C6H4N2O7 (P21): theory against experiment

Volume. Calculations give 9.22 Å³/atom with r2SCAN+rVV10. Measurements give 9.60 Å³/atom (153 K, diffraction).